Calculated properties

Crystal; Space group; Case; experiment; Method; Remark; Result
C3I6; P-1; lattice parameters set to C3Br6 values; -; rVV10; -; "mean nearest-neighbour distance 1.921 Å; first-shell ⟨d⟩ at the I site 2.192 Å"
Pd12Sn3Sb; Fmm2; -; -; GGA-PBEsol; -; ΔEf -0.49 eV/atom
V5W2Cr; I4/mmm; at a pressure of 6 GPa; -; rMS-RPBEl; -; computed bandgap 0.00 eV
C10H12P2O4; P-1; at 1 GPa; -; HSEsol; -; computed smallest direct gap 4.535 eV
ordered Hf0.5Zr0.5Si; P4/mmm; -; -; r²SCAN; -; "DOS within ~0.2 eV of EF 0.218 states/eV per atom; mean Fermi speed 4.144 10⁵ m/s"
Ti3Au; P4/mmm; on the lattice of Zr3Au; -; r²SCAN; -; "DOS within ~0.2 eV of EF 1.280 states/eV per atom; mean Fermi speed 1.726 10⁵ m/s"
Hf6AlGaP; P-6; -; -; MACE-MPA-0 (machine-learned potential); -; cell volume per atom 19.4 Å³/atom
TiSn3O8; Immm; -; -; DD-PBE0; -; computed smallest direct gap 3.985 eV
RhCo5Ni4; P3m1; (0001) in-plane biaxial strain of -2.25%, no out-of-plane cell relaxation; -; r²SCAN; -; "DOS within ~0.2 eV of EF 0.779 states/eV per atom; DOS spin polarization near EF -62.59 %; largest local spin magnetic moment μ_spin 1.935 Bohr magnetons"
TiNi2Ga; P4/mmm; (001) biaxial strain, ε = -1.6%; unstrained TiNi2Ga (Fm-3m): volume 12.71 Å³/atom (diffraction); PET-OMat-S (machine-learned potential); -; cell volume per atom 12.9 Å³/atom
SnZrMoSe6; P3m1; -; -; rVV10; -; cell volume per atom 24.7 Å³/atom
ZrTe3Se; Ama2; -; -; SevenNet-l3i5 (machine-learned potential); without LO-TO splitting; maximum zone-center phonon frequency (no LO-TO splitting) 181 cm^-1